With r²SCAN, we obtain for GaIn4BAs6 in Cm, No. 8 a density of 5.526 g/cm³, a mean distance to the nearest neighbour of 2.414 Å, a lattice constant a of 21.43 Å, a lattice constant b of 4.094 Å, a lattice constant c of 6.778 Å and a β of the conventional cell of 90.07 °.
With LMBJ, we obtain for barium trisulfide (BaS3) in Aea2, No. 41 a calculated band gap of 2.25 eV. In the lab, BaS3 (P-421m) shows a band gap of 2.51 eV (nanostructure, diffuse reflectance).
Calculations on Mg2GaSn in I4/mmm (on the lattice of Mg2AlSn) with r²SCAN yield a mean distance to the nearest neighbour of 3.091 Å and a mean distance from the Ga site to its 12 nearest neighbours of 3.092 Å.
With r²SCAN, we obtain for NaCuGaBO4 in I-4, No. 82 a lowest optical phonon at the zone centre (negative if imaginary) of 70.15 cm⁻¹.